Computed values

S8Sn3Ti (R-3m); r2SCAN; average volume per atom: 23 Å^3/atom
ordered Sn1.5Si0.5C (P3m1), 3 GPa; AM05; average volume per atom: 18 Å^3/atom
ordered InP0.2As0.8 (I-4m2), -1.5% uniaxial deformation along [110]; GFN1-xTB (tight binding); average volume per atom: 28 Å^3/atom
2H-GaSb, -1.5% uniaxial deformation along [0001]; PBE; average volume per atom: 30 Å^3/atom
BiCuSe2 (R3m); PBE; average volume per atom: 28 Å^3/atom
Hf3O8W (Pmmm), +2% isotropic strain within the (001) plane; CHGNet 0.3.0 (machine-learned potential); average volume per atom: 11 Å^3/atom
Ga5InN6 (Cm), -1% isotropic strain within the (001) plane; LDA; average volume per atom: 12 Å^3/atom
FeB-type TiSi (Pnma), -1% uniaxial strain along [100]; PET-OMat-S (machine-learned potential); average volume per atom: 15 Å^3/atom
B2C2Cd3Pb3 (P-6m2); PET-MAD-S 1.6 (machine-learned potential); average volume per atom: 19 Å^3/atom
S (C2/m); PBEsol; average volume per atom: 17 Å^3/atom; vs observed: S (Fddd): volume = 26.15 Å³/atom (293 K, diffraction)
MgCu2-type Al2Sc; PBE; average volume per atom: 18 Å^3/atom
cubic H2Lu, +1.5% isotropic strain within the (110) plane; LDA; average volume per atom: 10 Å^3/atom; vs observed: unstrained H2Lu (Fm-3m): volume = 10.62 Å³/atom (diffraction)